Computed values

Crystal & Symmetry & System & Functional & Remark & Result & measured \\
\hline
rhombohedral Au₂InSnSb₂ & R3m & (112̄0) face, 7.3 Å slab & PBE & - & mean distance to the nearest neighbour 2.847 Å; distance between the film's outermost nuclei 5.389 Å; shortest distance between two atoms 2.778 Å & - \\
tetragonal HfZr₂TiO₈ & I4̄ & - & PBEsol & - & theoretical widest gap near the Fermi level 3.366 eV; theoretical gap between filled and empty levels 3.366 eV & - \\
Al2SeS & P63mc & - & PBEsol+D3(BJ) & - & volume 22.0 Å³/atom & - \\
orthorhombic CuSe & Pmmn & ultrathin sheet, 1-layer-thick film & PBE+D3 & - & density of states within about 0.2 eV of the Fermi level 0.390 states/eV per atom & - \\
orthorhombic Ge₂Si & Pmn2₁ & (100) face, 7.8 Å slab, dangling bonds saturated with H & LDA & - & ionization potential 4.64 eV & - \\
WC-type NbN & P-6m2 & (11-20) surface, 8.8 Å film & PW91 & - & density of states within about 0.2 eV of the Fermi level 0.549 states/eV per atom & - \\
orthorhombic YAlO₃ & Imma & neutral Y vacancy defect, 40-atom supercell, elemental reference states & PBEsol & - & formation energy 12.86 eV & - \\
trigonal PtS₂ & P3̄m1 & - & PBE+D3(BJ) & - & volume 17.3 Å³/atom & volume = 18.26 Å³/atom (diffraction) \\
La3LuO6 & Cm & neutral Lu interstitial, 30-atom cell, from the pure elements & WC & doubtful: it includes the strain energy of another functional's geometry & formation energy 4.65 eV & - \\
tetragonal CoAu & P4/mmm & (110) face, 9.8 Å slab & PBE & - & density of states within about 0.2 eV of the Fermi level 1.353 states/eV per atom; spin polarisation near the Fermi level -77.59 %; largest spin moment on one atom 1.922 μB & - \\
rock salt AlAs & - & Cd-for-Al substitution, on 1 of 16 sublattice sites & LDA & - & density of states within about 0.4 eV of the Fermi level 0.407 states/eV per atom & - \\
tetragonal ZrCuSiAs & P4/nmm & (100) face, 7.3 Å slab & PBEsol & - & surface energy 1.80 J/m2 & - \\